Within PBEsol, cubic TiOsAl₂ (space group F-43m) is found to have a direction-averaged hole mass m_h (harmonic mean) of 0.557 mₑ.
Within PBEsol, tetragonal KMgAgTe₂ (space group I-4m2) is found to have a formation energy per atom of -0.73 eV per atom.
orthorhombic TiRu₇ (space group Cmm2) was studied in PBEsol, where its incompressibility equals 312 GPa.
orthorhombic ScSn₂ (space group Cmcm) was studied in PET-OMAD-S (machine-learned potential), where its incompressibility equals 68 GPa.
tetragonal TmBi₂O₄Br (space group P4/mmm) (-1.5% biaxial strain parallel to (001)) was studied in PBEsol+U, where its strain energy E_s equals 5.331 meV atom⁻¹ and its half-trace of the in-plane stress tensor (compression negative) equals -3.602 GPa.
Within r2SCAN+D3(BJ), NaNO2 (space group Imm2) is found to have an atomic volume of 12.7 Å³/atom. When NaNO2 (Imm2) is measured, the volume is 13.83 Å³/atom (diffraction).
Within HSE06, tetragonal Ti₂HfNbC₄ (space group P4mm) (lattice fixed to that of Ti₂TaNbC₄) is found to have a theoretical electronic band gap of 0.00 eV.
tetragonal Cs₂NbO₃F (space group I4mm) was studied in PBEsol (remark: doubtful), where its m_e* equals 0.43 mₑ.
Within HISS, orthorhombic Hg₃ZnSe₂Te₂ (space group Amm2) is found to have a theoretical min. direct gap of 0.577 eV and a direction-averaged hole mass m_h (harmonic mean) of 0.114 mₑ.
Within PBEsol, triclinic VMoNi₁₀ (space group P-1) is found to have an incompressibility of 243 GPa.
Within SCAN+rVV10, Lu3InS6 (space group R3) is found to have a m_e* of 0.75 mₑ.
tetragonal Al₂CS (space group P-4m2) was studied in PBEsol, where its Debye temperature derived from elastic moduli equals 666.5 K.